Q: What does r2SCAN give for LaZn4Ga2 [Cmmm, orthorhombic] (external pressure of 10 GPa)?
A: The cell parameter a is 4.099 angstrom, the b-axis lattice constant is 13.67 angstrom, the unit cell dimension c is 4.070 angstrom, the D_calc is 7.863 g cm⁻³, the average nearest-neighbor distance ⟨dNN⟩ is 2.554 angstrom and the shortest La nearest-neighbour distance is 3.134 angstrom.

Task: estimate the PBEsol result for SrCu2O3 [Pmmn].
Answer: cell parameter a 3.923 angstrom, b-axis lattice constant 11.42 angstrom, unit cell dimension c 3.479 angstrom, D_calc 5.599 g cm⁻³ and average nearest-neighbor distance ⟨dNN⟩ 2.003 angstrom

Q: What does r2SCAN give for ordered Si1.5Sn0.5C [P3m1, trigonal]?
A: The cell parameter a is 3.474 angstrom, the unit cell dimension c is 17.52 angstrom, the D_calc is 4.116 g cm⁻³, the average nearest-neighbor distance ⟨dNN⟩ is 2.020 angstrom, the shortest Sn nearest-neighbour distance is 2.154 angstrom and the longest Sn–neighbour distance in the first coordination sphere is 2.211 angstrom.

Task: estimate the r2SCAN result for Ti2Pt3Ni3 [Pmmm] (-1% uniaxial strain along [010]).
Answer: cell parameter a 3.730 angstrom, b-axis lattice constant 3.758 angstrom, unit cell dimension c 7.587 angstrom, D_calc 13.38 g cm⁻³, average nearest-neighbor distance ⟨dNN⟩ 2.622 angstrom and shortest Pt nearest-neighbour distance 2.608 angstrom

Task: estimate the r2SCAN result for CsCdAlP2 [C2/m, monoclinic].
Answer: cell parameter a 13.73 angstrom, b-axis lattice constant 4.146 angstrom, unit cell dimension c 10.11 angstrom, D_calc 3.905 g cm⁻³, average nearest-neighbor distance ⟨dNN⟩ 2.691 angstrom and interaxial angle β in the conventional cell 98.67 °

Task: estimate the PBEsol result for Sn4GeTe5 [I4].
Answer: cell parameter a 9.808 angstrom, unit cell dimension c 6.239 angstrom, D_calc 6.560 g cm⁻³ and average nearest-neighbor distance ⟨dNN⟩ 2.984 angstrom

Q: What does r2SCAN give for ordered Ta2.5Nb0.5S4 [Pm, monoclinic]?
A: The cell parameter a is 9.649 angstrom, the b-axis lattice constant is 3.341 angstrom, the unit cell dimension c is 9.660 angstrom, the D_calc is 7.718 g cm⁻³, the average nearest-neighbor distance ⟨dNN⟩ is 2.477 angstrom and the interaxial angle β in the conventional cell is 120.0 °.

Q: What does HSE06+D3 give for TiZr3S4Se4 [P3m1, trigonal] (-1% strain applied along the [1-100] axis)?
A: The cell parameter a is 7.263 angstrom, the unit cell dimension c is 6.119 angstrom, the D_calc is 4.520 g cm⁻³, the average nearest-neighbor distance ⟨dNN⟩ is 2.522 angstrom, the shortest S nearest-neighbour distance is 2.443 angstrom and the longest S–neighbour distance in the first coordination sphere is 2.540 angstrom.

Q: What does r2SCAN give for Ni3Au2Zn3 [P-4m2, tetragonal] (-0.75% strain applied along the [001] axis)?
A: The cell parameter a is 3.764 angstrom, the unit cell dimension c is 7.470 angstrom, the D_calc is 12.02 g cm⁻³, the average nearest-neighbor distance ⟨dNN⟩ is 2.623 angstrom, the shortest Au nearest-neighbour distance is 2.607 angstrom and the longest Au–neighbour distance in the first coordination sphere is 2.696 angstrom.

Task: estimate the r²SCAN+D3(BJ) result for PtNb2Se6 [C2/m, monoclinic] (-0.8% equibiaxial strain in (010)).
Answer: cell parameter a 12.44 angstrom, b-axis lattice constant 3.391 angstrom, unit cell dimension c 10.34 angstrom, D_calc 7.275 g cm⁻³, average nearest-neighbor distance ⟨dNN⟩ 2.521 angstrom and shortest Se nearest-neighbour distance 2.444 angstrom

Measurements on Cr2B3 (Cmcm) find a = 3.026, b = 18.115, c = 2.954 Å (diffraction, on the paper's own axes). Measurements on unstrained Cr2B3 (Cmcm) find a density of 5.6 g/cm³ (theoretical density).
Q: What does r2SCAN give for Cr2B3 [Cmcm, orthorhombic] (-0.5% strain applied along the [010] axis)?
A: The cell parameter a is 2.917 angstrom, the b-axis lattice constant is 18.02 angstrom, the unit cell dimension c is 2.939 angstrom, the D_calc is 5.865 g cm⁻³, the average nearest-neighbor distance ⟨dNN⟩ is 1.903 angstrom and the shortest B nearest-neighbour distance is 1.698 angstrom.

Task: estimate the HSE06 result for SnPbMg2Se2Te2 [P3m1, trigonal].
Answer: cell parameter a 4.258 angstrom, unit cell dimension c 16.29 angstrom, D_calc 5.114 g cm⁻³, average nearest-neighbor distance ⟨dNN⟩ 2.762 angstrom, shortest Mg nearest-neighbour distance 2.567 angstrom and longest Mg–neighbour distance in the first coordination sphere 2.928 angstrom

Q: What does HSE06 give for Y2ScInN4 [Pmmm, orthorhombic]?
A: The cell parameter a is 3.362 angstrom, the b-axis lattice constant is 4.721 angstrom, the unit cell dimension c is 6.702 angstrom, the D_calc is 6.145 g cm⁻³ and the average nearest-neighbor distance ⟨dNN⟩ is 2.343 angstrom.

Q: What does r²SCAN+D3(BJ) give for Mo2ReS4Se2 [Cm, monoclinic]?
A: The cell parameter a is 12.59 angstrom, the b-axis lattice constant is 3.238 angstrom, the unit cell dimension c is 9.670 angstrom, the D_calc is 6.526 g cm⁻³, the average nearest-neighbor distance ⟨dNN⟩ is 2.414 angstrom and the interaxial angle β in the conventional cell is 121.0 °.

Q: What does r2SCAN give for In5GaAs2Sb4 [Cm, monoclinic]?
A: The cell parameter a is 19.46 angstrom, the b-axis lattice constant is 4.491 angstrom, the unit cell dimension c is 8.985 angstrom, the D_calc is 5.566 g cm⁻³, the average nearest-neighbor distance ⟨dNN⟩ is 2.675 angstrom and the interaxial angle β in the conventional cell is 103.3 °.

Task: estimate the r2SCAN result for CaFeOTe [P2_1/m, monoclinic].
Answer: cell parameter a 4.090 angstrom, b-axis lattice constant 6.147 angstrom, unit cell dimension c 6.836 angstrom, D_calc 4.851 g cm⁻³, average nearest-neighbor distance ⟨dNN⟩ 2.299 angstrom and interaxial angle β in the conventional cell 107.4 °

Q: What does PBEsol give for Pd6AuIn2 [C2/m, monoclinic]?
A: The cell parameter a is 7.528 angstrom, the b-axis lattice constant is 4.626 angstrom, the unit cell dimension c is 8.249 angstrom, the D_calc is 12.37 g cm⁻³, the average nearest-neighbor distance ⟨dNN⟩ is 2.706 angstrom and the interaxial angle β in the conventional cell is 95.54 °.

Q: What does PBEsol give for MnPdNiGa [I-4m2] (+1% biaxial strain in the (001) plane)?
A: The cell parameter a is 3.853 angstrom, the unit cell dimension c is 6.992 angstrom, the D_calc is 9.270 g cm⁻³, the average nearest-neighbor distance ⟨dNN⟩ is 2.601 angstrom, the shortest Ga nearest-neighbour distance is 2.601 angstrom and the longest Ga–neighbour distance in the first coordination sphere is 2.725 angstrom.

Task: estimate the r2SCAN result for PtPdSi [Amm2].
Answer: cell parameter a 3.559 angstrom, b-axis lattice constant 11.19 angstrom, unit cell dimension c 6.481 angstrom, D_calc 12.72 g cm⁻³, average nearest-neighbor distance ⟨dNN⟩ 2.445 angstrom and shortest Pt nearest-neighbour distance 2.391 angstrom

Task: estimate the r2SCAN result for La2NiCu [Amm2].
Answer: cell parameter a 4.482 angstrom, b-axis lattice constant 3.860 angstrom, unit cell dimension c 11.13 angstrom, D_calc 6.901 g cm⁻³, average nearest-neighbor distance ⟨dNN⟩ 2.795 angstrom and shortest Ni nearest-neighbour distance 2.660 angstrom

Q: What does r2SCAN give for InGa6As4Sb3 [Cm, monoclinic]?
A: The cell parameter a is 13.94 angstrom, the b-axis lattice constant is 4.190 angstrom, the unit cell dimension c is 12.56 angstrom, the D_calc is 5.451 g cm⁻³, the average nearest-neighbor distance ⟨dNN⟩ is 2.514 angstrom and the interaxial angle β in the conventional cell is 95.59 °.

Q: What does r2SCAN give for ZnGaAlS4 [I-4, tetragonal]?
A: The cell parameter a is 5.305 angstrom, the unit cell dimension c is 10.39 angstrom, the D_calc is 3.298 g cm⁻³ and the average nearest-neighbor distance ⟨dNN⟩ is 2.276 angstrom.

Q: What does r²SCAN+D3(BJ) give for As2SSe2 [C2/m, monoclinic] (external pressure of 0.5 GPa)?
A: The cell parameter a is 13.49 angstrom, the b-axis lattice constant is 3.666 angstrom, the unit cell dimension c is 9.352 angstrom, the D_calc is 4.908 g cm⁻³, the average nearest-neighbor distance ⟨dNN⟩ is 2.399 angstrom and the shortest S nearest-neighbour distance is 2.314 angstrom.

Q: What does r2SCAN give for YAlGeO5 [Pbam, orthorhombic] (+3% equibiaxial strain in (010))?
A: The cell parameter a is 7.464 angstrom, the b-axis lattice constant is 8.170 angstrom, the unit cell dimension c is 5.783 angstrom, the D_calc is 5.058 g cm⁻³, the average nearest-neighbor distance ⟨dNN⟩ is 1.903 angstrom and the shortest Y nearest-neighbour distance is 2.234 angstrom.